Computed values

According to HSE06 hybrid DFT, orthorhombic perovskite strontium zirconate (Pnma) ([010], [100] shear strain component = +2.25%) has a calculated band gap of 5.29 eV.
According to HSE06 hybrid DFT, lanthanum gold silicide (La2AuSi3) (P-6m2) has a calculated band gap of 0.00 eV.
According to HSE06 hybrid DFT, Sr2Ir2GaSi (P4mm) (on the lattice of Sr2Ir2GaGe) has a calculated band gap of 0.00 eV.
At the HSE06 hybrid DFT level, AlBN2 (Cm) (ε_biax = +0.5% in the (010) plane) shows a calculated band gap of 3.54 eV.
According to HSE12, intermetallic AgSn2 (I4/mcm) has a calculated band gap of 0.00 eV.
At the HSE06 hybrid DFT level, magnesium germanium nitride (R-3m) (ε_biax = +3% in the (10-10) plane) shows a calculated band gap of 3.24 eV. In experiments on MgGeN2 (Pna21), the band gap is 4.28 eV (film, optical transmittance).
According to GW (G₀W₀@r²SCAN), post-perovskite magnesium metagermanate (Cmcm) has a calculated band gap of 5.54 eV. In the lab, MgGeO3 (Pbca) shows an optical gap of 5.68 eV (polycrystal, 295 K, diffuse reflectance).
According to HSE06 hybrid DFT, ordered Si0.5Sn0.5 (I212121) has a calculated band gap of 0.76 eV.
According to AK13, CsRbK4Te2H2 (I4/mmm) (-4.5% strain along [110], no Poisson relaxation) has a calculated band gap of 4.72 eV.
At the HISS level, tantalum titanium molybdenum silicide (Ta2TiMoSi4) (Pmm2) shows a calculated band gap of 0.00 eV.
At the WC level, scandium oxide (Sc6O) (P-31m) (P = 0.5 GPa) shows a calculated band gap of 0.00 eV.
According to HSE12, Cu3Sn2Pb (R32) (on the lattice of Ir3Sn2Pb) has a calculated band gap of 0.00 eV.
According to PBEsol0, silver(III) oxide (Fdd2) has a calculated band gap of 2.65 eV.
At the OFR2 level, intermetallic ScPt3Al2 (P4/mmm) (cell parameters taken from ScIr3Al2) shows a calculated band gap of 0.00 eV.
According to HSE06 hybrid DFT, ScGaAl2N4 (Cm) has a calculated band gap of 4.35 eV.
At the DFT (PBEsol) level, ordered W0.75Mo0.25 (P4/nmm) shows a calculated band gap of 0.00 eV.
According to r2SCAN meta-GGA, IBr (Cmcm) (on the lattice of ICl) has a calculated band gap of 1.71 eV.
According to DFT (PBEsol), indium gallium aluminum antimonide (InGa3Al2Sb6) (Cm) (remark: doubtful: the gap is so narrow that the bands may be crossed or inverted) has a calculated band gap of 0.11 eV.
At the rSCAN level, hexagonal cadmium telluride shows a calculated band gap of 1.14 eV. Experimentally, CdTe (P63mc) has a band gap of 1.47 eV (film, UV-Vis absorption).
At the HSE06+D3(BJ) level, zirconium selenide (Zr3Se2) (I4/mmm) shows a calculated band gap of 0.00 eV.
According to r²SCAN+SOC, C15 TaV2 (Fd-3m) (-3% uniaxial strain along [110]) has a calculated band gap of 0.00 eV. In experiments on unstrained TaV2 (C-15, Fd-3m), the band gap is 0 eV (a metal, no gap).
According to DD-PBE0, Ba2LaTaO6 (R-3) has a calculated band gap of 5.72 eV.
According to r2SCAN meta-GGA, MoAs2 (C2/m) (+1.5% uniaxial strain along [001]) has a calculated band gap of 0.00 eV. In the lab, unstrained MoAs2 (C2/m) shows a band gap of 0 eV (a metal, no gap).
According to DD-PBE0, Na2LaO6I (R-3) (ε_biax = -2% in the (11-20) plane) has a calculated band gap of 5.81 eV.